Computed values

DFT (PBEsol) run on Pt3IrGe2Si2 [Pm, monoclinic] finished: formation energy = -0.6 eV per atom
PET-OMat-S (machine-learned potential) run on Ba2TiSnO6 [P4/mmm, tetragonal], -0.8% biaxial strain in the (100) plane finished: strain energy Es = 1.657 meV per atom, mean in-plane stress (negative in compression) = -2.422 GPa
DFT (PBE) run on Pb2SnSe3 [P-3m1, trigonal], at 3 GPa finished: cell volume per atom = 28 Å3/atom
PET-MAD-S 1.6 (machine-learned potential) run on Sr2TiNbO6 [P4/mmm, tetragonal], +0.8% biaxial strain in the (100) plane finished: strain energy Es = 1.763 meV per atom, mean in-plane stress (negative in compression) = 2.708 GPa
DFT-LDA run on Al4P2AsSb [Cm] finished: cell volume per atom = 22 Å3/atom
PET-MAD-S 1.6 (machine-learned potential) run on SnGeSeTe, sheet, +1.6% uniaxial strain in its plane, at right angles to a shortest lattice vector (remark: doubtful: it relaxed to a cell whose proportions differ from the given one's by over 8%) finished: strain energy Es = 0.654 meV per atom, in-plane uniaxial stress (+ tensile, − compressive) = 0.180 N/m
DFT (PBEsol) run on In2Al5As7 [I-4m2, tetragonal], +3% biaxial strain in the (110) plane finished: harmonic mean of the directional hole effective masses = 0.135 mₑ, strain energy Es = 12.29 meV per atom, mean in-plane stress (negative in compression) = 2.622 GPa
DFT (PBEsol) run on Ti4Cr2AlSn [R-3m, rhombohedral], on the lattice of Ti4Mo2AlSn (remark: doubtful) finished: electronic density of states near the Fermi level (within about 0.2 eV) = 0.580 states/eV per atom
MACE-MPA-0 (machine-learned potential) run on ReTcB4 [C2/m, monoclinic] finished: cell volume per atom = 9 Å3/atom
DFT (PBEsol) run on CsScF4 [I-4m2, tetragonal] (remark: doubtful) finished: electron effective mass m* = 1.67 mₑ
RPBE run on Ruddlesden-Popper Ba2SnO4, +3% biaxial strain in the (001) plane finished: strain energy Es = 15.10 meV per atom, mean in-plane stress (negative in compression) = 4.324 GPa
MACE-MPA-0 (machine-learned potential) run on ZrGeO4 [P2/c, monoclinic] (remark: without LO-TO splitting) finished: highest-frequency Γ mode without LO–TO splitting = 777 cm^-1 [experiment: ZrGeO4 (I41/a): highest zone-centre phonon 802 cm⁻¹ (powder, Raman spectroscopy)]
DFT (PBE) run on AlIn2GaO6 [R3, rhombohedral], -3% biaxial strain in the (0001) plane finished: cell volume per atom = 11 Å3/atom
DFT-LDA run on WO2F2 [Pmc21] finished: electron effective mass m* = 0.63 mₑ
DFT (PBEsol) run on RuPd2NiSi4 [Pm] finished: electronic density of states near the Fermi level (within about 0.2 eV) = 0.262 states/eV per atom
DFT (PBEsol) run on AgCrS2 [C2/m, monoclinic] finished: lattice parameter along the a axis = 14.76 Å, b-axis lattice constant = 3.434 Å, c-axis length = 5.743 Å, crystallographic density Dx = 5.165 g/cc, average nearest-neighbor distance = 2.343 Å, conventional unit-cell parameter β = 98.32 deg
MACE-MPA-0+D3(BJ) (machine-learned potential) run on MgZn2O3 [Cm], Cm order with 50% unlike pairs finished: formation energy = -2.0 eV per atom
DFT (PBE) run on cubic SrTiO3 [Pm-3m] finished: electron effective mass m* = 0.58 mₑ [experiment: electron mass 1.8 mₑ (roughly, a density-of-states mass, at light doping, below 9 K, from the electronic specific heat, on Nb-doped single crystals)]
DFT (PBEsol) run on TiPt7Si5Ge3 [Pm, monoclinic] finished: electronic density of states near the Fermi level (within about 0.4 eV) = 0.401 states/eV per atom
DFT (PBEsol) run on In2PAs [P-4m2], +2.25% uniaxial strain along [001] (remark: without LO-TO splitting) finished: highest-frequency Γ mode without LO–TO splitting = 290 cm^-1
SevenNet-l3i5 (machine-learned potential) run on Hf2Zr3Se10 [C2/m] (remark: doubtful: it relaxed to a cell whose proportions differ from the given one's by over 8%) finished: lowest optical phonon frequency at Γ (imaginary shown as negative) = 41.42 cm^-1
DFT (PBEsol) run on hcp Ni [P6_3/mmc, hexagonal], -1.6% uniaxial strain along [1-100] finished: electronic density of states near the Fermi level (within about 0.2 eV) = 1.964 states/eV per atom, degree of spin polarisation around EF = -82.95 %, maximum site-projected spin moment = 0.640 Bohr magnetons, strain energy Es = 2.446 meV per atom, axial stress under uniaxial loading (tensile positive) = -4.705 GPa [experiment: unstrained Ni (fcc, Fm-3m): ordered moment 0.6 μB (for Ni, 0 K, neutron diffraction)]
Stillinger-Weber (force field) run on Cd3HgTe4 [Cm], -1.5% biaxial strain in the (010) plane finished: strain energy Es = 3.557 meV per atom, mean in-plane stress (negative in compression) = -1.114 GPa
DFT (PBEsol) run on hexagonal Li3Sb [P6_3/mmc, hexagonal] finished: computed minimum direct band gap = 1.811 eV [experiment: Li3Sb (Fm-3m): smallest direct gap 3.1 eV (film, optical)]